Sb2SSeI2 [Pmn21], shear strain of +3.6% between the [100] and [001] directions; HSE06@PBE; calculated Eg^dir: 2.127 eV
LiC [Immm], (010)-plane biaxial strain: +3%; GW (G0W0@PBE); calculated Eg^dir: 5.562 eV
Zn2MgS3 [P3m1]; PBEsol+D3(BJ); calculated Eg^dir: 2.233 eV
TiGeO4 [P-4m2]; GW (G0W0@PBEsol); calculated Eg^dir: 3.330 eV
PbGe2S3 [Immm]; DFT (r2SCAN) (remark: doubtful: the gap is so narrow that the bands may be crossed or inverted); calculated Eg^dir: 0.082 eV
ordered Si1.25Ge1.75P4 [P1]; DFT (PBE); calculated Eg^dir: 0.213 eV
SnSiGe2 [Cm], -1% biaxial strain in the (001) plane; PBE0; calculated Eg^dir: 1.253 eV
PbSn2O3 [P4/nmm], +1.5% uniaxial strain along [001], other dimensions held; PBE0@PBE; calculated Eg^dir: 2.678 eV
tetragonal tungsten(VI) oxide [P4/nmm]; DFT (PBE); calculated Eg^dir: 0.553 eV [measured: WO3 (P21/c): smallest direct gap = 3.5 eV (direct optical gap, photoelectrochemical)]
HfTi3O8 [Pmmm], -0.8% uniaxial strain along [010]; DFT (PBE); calculated Eg^dir: 1.822 eV
cuprite-type silver(I) oxide; PBE0; calculated Eg^dir: 1.738 eV [measured: band gap = 1.2 eV (300 K)]
SnSiC2 [P-4m2]; GLLB-SC; calculated Eg^dir: 2.916 eV
Al2YbYO6 [P-3m1]; hybrid DFT (HSE06) (remark: 4f levels left out); calculated Eg^dir: 5.774 eV
AlBN2 [R3m]; GW (G0W0@PBE); calculated Eg^dir: 5.516 eV
Hf3SSe5 [R3]; optB88-vdW; calculated Eg^dir: 1.337 eV
ordered Sn0.25Si0.75O2 [C2/m], (010)-plane biaxial strain: -3%; HSE06@PBE; calculated Eg^dir: 5.863 eV
YInGaN3 [C2/m]; HSE06@PBE; calculated Eg^dir: 1.851 eV
ordered In0.5Ga0.5S, free-standing 2D crystal, isotropic in-plane strain of +1.5%; HSE06@PBE; calculated Eg^dir: 2.744 eV
As4P3Br3, free-standing 2D crystal, uniaxial strain εxx = -1.2%, x ∥ shortest lattice vector; HSE06@PBE; calculated Eg^dir: 1.688 eV
NaCdAsO4 [Pnma]; HSEsol; calculated Eg^dir: 3.722 eV
ordered CdSe0.5Te0.5 [P-4m2]; DFT (PBEsol); calculated Eg^dir: 0.402 eV
Sb2Se3 (antimony triselenide) [Pnma], (100)-plane biaxial strain: +2.25%; HSE06@PBE; calculated Eg^dir: 1.300 eV [measured: unstrained Sb2Se3 (Pnma): smallest direct gap = 1.22 eV]
HfZrO4 [Pc], at 4 GPa; DFT (r2SCAN); calculated Eg^dir: 4.483 eV
Zn2MgTe3 [P-4m2]; DFT (PBE); calculated Eg^dir: 1.583 eV
Al2BiLaO6 [R32], shear strain of +1.12% between the [1-100] and [0001] directions; hybrid DFT (HSE06) (remark: doubtful: the cells may differ in a second way, such as a distortion that only some of them made, so their differences needn't come from the stated change); calculated Eg^dir: 4.196 eV
orthorhombic LaScO3 [Pnma]; DFT (r2SCAN); calculated Eg^dir: 4.503 eV [measured: band gap = 6.0 eV (onset of optical conductivity)]
ordered Sn0.25Si0.75 [P-4m2]; HSE06@PBE; calculated Eg^dir: 1.034 eV
wurtzite zinc sulphide [P63mc]; PBE0@PBE; calculated Eg^dir: 4.200 eV [measured: band gap = 3.91 eV (2H, 2 K, gap at Gamma)]
Ga5InP3As3 [Cm], biaxially strained by -2.25% in the (001) plane, cell otherwise fixed; HSE06@PBE; calculated Eg^dir: 1.597 eV
rock-salt magnesia, -0.75% uniaxial strain parallel to [110]; GLLB-SC; calculated Eg^dir: 7.999 eV [measured: unstrained MgO (Fm-3m): band gap = 7.8 eV (direct)]
Ruddlesden-Popper strontium orthostannate [I4/mmm], (001)-plane biaxial strain: -2%; GLLB-SC; calculated Eg^dir: 6.104 eV [measured: unstrained Sr2SnO4 (Cmce): optical gap = 4.6 eV (roughly, at an unstated temperature, by optical absorption)]
B1 scandium mononitride; hybrid DFT (HSE06); calculated Eg^dir: 2.035 eV [measured: smallest direct gap = 2.1 eV (rock-salt)]